1. Zn$_{3}$As$_{2}$ (space group Pn$\bar{3}$m, no. 224): r²SCAN D$_{calc}$ 5.718 g/cm³, average distance from each atom to its closest neighbor 2.536 angstrom, unit-cell edge length a 5.857 angstrom, average distance from the As site to its 6 nearest neighbors 2.536 angstrom [measured: a = 5.81 Å (diffraction); Zn3As2 (phase not stated): density 5.53 g/cm³ (300 K)]
2. HfSe$_{2}$, two-dimensional structure, in-plane uniaxial ε = +1.6%, ⊥ shortest lattice translation: PBEsol EA 5.03 eV
3. NbWTe₄, 2D form: PET-OMAD-S (machine-learned potential) (remark: without LO-TO splitting) highest phonon wavenumber at q = 0 (without LO–TO splitting) 263 1/cm
4. TlNiHfF7 (space group Cmcm): PBE+U heat of formation -3.21 eV per atom
5. ScAlSi$_{2}$O$_{7}$ (space group C2, no. 5): PBEsol (remark: doubtful) hole effective mass (harmonic mean over directions) 2.748 m_0
6. LiAsO$_{2}$ (space group R$\bar{3}$m, no. 166), fixed LiSbO$_{2}$ cell: GW (G0W0@PBE) theoretical lowest direct band-gap energy E$_{dir}$ 2.069 eV
7. GeSi$_{2}$N$_{4}$ (space group Pm, no. 6), (001) biaxial strain, ε = +3%: PBE unit-cell edge length a 8.019 angstrom, b-axis length 3.074 angstrom, lattice constant c 7.748 angstrom, D$_{calc}$ 3.748 g/cm³, average distance from each atom to its closest neighbor 1.772 angstrom, distance from silicon to the closest atom in its first coordination shell 1.740 angstrom
8. LiGa2 (space group Fm-3m): PET-OMAD-S (machine-learned potential) (remark: without LO-TO splitting) highest phonon wavenumber at q = 0 (without LO–TO splitting) 419 1/cm